* monoclinic PtSnS4 (P2/m), atomically thin sheet, 1L: PBE+D3(BJ) cleavage energy Ecl 0.42 J m⁻²
* α-TiCl3 (R-3): rev-vdW-DF2 average volume per atom 22.3 Å³ per atom [measured: volume = 24.04 Å³/atom (diffraction)]
* 2H-AlP(10-10) surface, slab thickness = 6.7 Å: hybrid DFT (HSE06) calculated minimum vertical band gap 2.903 eV [measured: bulk AlP (F-43m): smallest direct gap = 3.6 eV (298 K)]
* trigonal AlInAsP(11-20) surface (P3m1), slab thickness = 6.2 Å: HSE06@PBE calculated minimum vertical band gap 2.119 eV
* In5Sn (C2/m), (010) surface, 6.8 Å film: DFT (PBEsol) slab thickness d between the centres of the outermost atoms 5.120 Å, minimum interatomic distance 3.129 Å
* cubic Co3Mo(111) surface (Pm-3m), slab thickness = 4.1 Å: DFT (PBE) E_vac − EF 4.95 eV
* monoclinic NbTaO5 (Pm), tungsten-for-niobium substitution (W(Nb)), site fraction 1/4: DFT (r2SCAN) calculated largest eigenvalue gap in the neighborhood of the Fermi level 1.857 eV, calculated E_LUMO − E_HOMO 0.000 eV
* SnGe2Si3P6, atomically thin sheet: PBE+D3(BJ) IP 5.63 eV
* HfO2 (P42/nmc), (100) surface, 5.3 Å film: HSE06@PBE electron affinity 1.53 eV [measured: HfO2 (phase not stated): electron affinity = 2.7 eV]
* quaternary Heusler SnNiCoMn, neutral tin-on-cobalt antisite (Sn(Co)), 32-atom cell, chemical potentials of the pure elements: DFT-LDA (remark: doubtful: it includes the strain energy of another functional's geometry) formation enthalpy 1.47 eV
* β-cristobalite SiO2 (I-42d), hydrogen-for-oxygen substitution (H(O)), site fraction 1/16: DFT (r2SCAN) unit-cell edge length a 5.106 Å, cell length c 7.369 Å, doped-site bond distance d_avg, averaged over the 2 nearest neighbours 1.764 Å, volume change per atom 6.420 %
* monoclinic PdPtSe3S (P21), chlorine-for-sulfur substitution (Cl(S)), site fraction 1/4: DFT (PBEsol) (remark: doubtful: it includes the strain energy of another functional's geometry) substitutional energy 0.42 eV
* zinc blende InP (F-43m): DFT-LDA average volume per atom 24.7 Å³ per atom [measured: volume = 25.27 Å³/atom (diffraction)]
* YOI (P4/nmm), sheet, 2 layers: DFT-LDA calculated Eg 3.34 eV
* tetragonal VBiO4(100) surface (P4/nbm), slab thickness = 11.2 Å: DFT (PBEsol) calculated Eg 1.71 eV
* Nb3CN2 (P6322): DFT (PBEsol) density of electronic states g(E) within roughly 0.4 eV on either side of the Fermi level 0.342 states/eV per atom, ΔE_mix vs. P63/mmc NbN and P63/mmc NbC -20.79 meV per atom
* monoclinic B2NAs(010) surface (Cm), slab thickness = 8.4 Å: DFT (PBEsol) electron affinity 4.32 eV
* SnSSe (C2/m), sheet, 1 layer: HSE06@PBE IP 6.61 eV
* trigonal Al3Pt2(10-10) surface (P-3m1), slab thickness = 10.9 Å: DFT (PBEsol) average nearest-neighbor distance 2.479 Å, slab thickness d between the centres of the outermost atoms 9.474 Å, minimum interatomic distance 2.434 Å
* monoclinic Zr4As5P3 (Pm): DFT-LDA unit-cell edge length a 6.614 Å, cell length b 3.583 Å, cell length c 8.882 Å, lattice parameter β (conventional cell) 90.28 degrees
* rutile-type ZrO2 (P42/mnm): DFT (PBE) (remark: doubtful: it includes the strain energy of another functional's geometry) formation energy from the elements -3.42 eV atom⁻¹ [measured: ZrO2 (baddeleyite, P21/c): formation enthalpy = -1100.6 kJ/mol]
* cubic Pd (Fm-3m): DFT (PBEsol) ρ0λ averaged over transport directions 4.097 10⁻¹⁶ Ω m², Poisson's ratio (Voigt–Reuss–Hill average) 0.384, longitudinal sound velocity vl (polycrystalline) 4.776 km s⁻¹, isotropic aggregate VS 2.075 km s⁻¹, θD from the mean sound velocity 285.4 K [measured: Poisson's ratio = 0.39 (fcc), longitudinal speed of sound = 4.64 km/s (cubic, 0 K), transverse speed of sound = 1900 m/s (fcc), Debye temperature = 283 K (calorimetric, low-temperature specific heat)]
* trigonal NiCo2Si6 (P-3m1), neutral silicon-site vacancy (V(Si)) (next to 4 Co), 36-atom host supercell: DFT-LDA mean outward relaxation of the nearest neighbours around the defect -0.031 Å, largest displacement magnitude among host-lattice atoms 0.098 Å
* orthorhombic SrBaF2I2 (Imma): DFT (PBE) highest zone-center phonon frequency of the computed cell 280.6 cm-1
* cubic CoMoSi(110) surface (F-43m), slab thickness = 9.8 Å: DFT (PBE) surface energy 1.84 J m⁻²
* monoclinic CdSb4(001) surface (P21/c), slab thickness = 9.1 Å: RPBE density of electronic states g(E) within roughly 0.2 eV on either side of the Fermi level 0.169 states/eV per atom
* monoclinic Bi2In2Ni3(001) surface (C2/m), slab thickness = 10.2 Å: DFT (r2SCAN) density of electronic states g(E) within roughly 0.2 eV on either side of the Fermi level 0.457 states/eV per atom
* monoclinic NbVSe4 (P2/m), atomically thin sheet, 2-layer-thick film: vdW-DF-cx E_vac − EF 5.07 eV
* orthorhombic CoFeB2 (Pmn21), neutral cobalt-on-iron antisite (Co(Fe)), 32-atom host supercell: DFT (r2SCAN) density of electronic states g(E) within roughly 0.4 eV on either side of the Fermi level 0.460 states/eV per atom, degree of spin polarisation around EF -39.15 %, net spin magnetization integrated over the cell 8.331 μ_B, largest atomic spin magnetic moment 1.716 μ_B
* Au2InGa2 (P63/mmc), (0001) surface, 19.3 Å film: DFT (PBEsol) E_vac − EF 4.20 eV
* W2S3Se (Cm), sheet, 2 layers: rev-vdW-DF2 (remark: doubtful) electron affinity 3.55 eV
* monoclinic Ni4GeSi3 (Pm), lead-for-germanium substitution (Pb(Ge)), site fraction 1/4: DFT (r2SCAN) density of electronic states g(E) within roughly 0.4 eV on either side of the Fermi level 0.263 states/eV per atom